DFT results

| Compound | Space group | System | Functional | Result | observed |
|---|---|---|---|---|---|
| ordered Sc0.25In0.5Ga0.25N | No. 156 | (0001) biaxial strain, ε∥ = +2.4%, ε⊥ = 0 | WC | CBM effective mass 0.12 mₑ | - |
| NaSb | No. 194 | starting prototype: NiAs | DFT (PBE) | mean atomic volume 29.3 Å³ per atom | NaSb (P21/c): volume = 29.80 Å³/atom (diffraction) |
| ordered In0.5Al0.5N | No. 166 | - | WC | E_form -0.45 eV per atom | - |
| PbSn4Se5 | I4/mmm | - | r2SCAN meta-GGA | mean atomic volume 27.7 Å³ per atom | - |
| Bi3SbTe6 | - | atomically thin sheet | HSE06@PBE | calculated Eg 1.30 eV | - |
| GeSSe | P3m1 | - | rev-vdW-DF2 | bulk modulus B 36 GPa | - |
| Hf2ZrO6 | No. 71 | - | DFT (PBE) | density ρ 9.079 g/cm3; average distance from each atom to its closest neighbor 2.205 Å; a 3.607 Å; b 5.101 Å; cell parameter along the c axis 10.82 Å; Zr-site bond length averaged over the 8 nearest neighbours 2.215 Å | - |
| anti-Ruddlesden-Popper Ca4Sb2O | No. 139 | - | MACE-MPA-0+D3(BJ) (machine-learned potential) | lowest zone-center optical phonon frequency (negative if imaginary) 73.74 cm-1 | - |